Crystal	Space group	experimental value	Functional	Remark	Bulk modulus B [GPa]
FeRu2Co3Ni6	Cm	-	MACE-MPA-0 (machine-learned potential)	-	202
MnNbO4	I-4m2	-	PET-OMat-S (machine-learned potential)	doubtful: it relaxed to a cell whose proportions differ from the given one's by over 8%	153
Fe2Ni3	C2/m	-	EAM (force field)	-	176
Ba2SrPbO	P4/mmm	-	PBE+D3(BJ)	-	39
ordered CdTe0.75S0.25	P-43m	-	PET-OMat-S (machine-learned potential)	-	38
Zn2Al3	C2/m	-	SevenNet-0 (machine-learned potential)	-	60
FeCoNi	Imm2	FeCoNi (alloy, Fm-3m): bulk modulus 177 GPa (from single-crystal sound velocities)	SevenNet-0 (machine-learned potential)	-	123
TaNb5Fe7	R3m	-	SevenNet-l3i5 (machine-learned potential)	-	192
Ga6N2As3Sb	Cm	-	PET-MAD-S 1.6 (machine-learned potential)	-	84
Ba2PbAs2O8	P1	-	SevenNet-0 (machine-learned potential)	-	35
ordered ZnSe0.5Te0.5	P3m1	-	DFT-PBE	-	48
diamond cubic Si	Fd-3m	bulk modulus 99 GPa (experimental reference value)	revPBE	-	86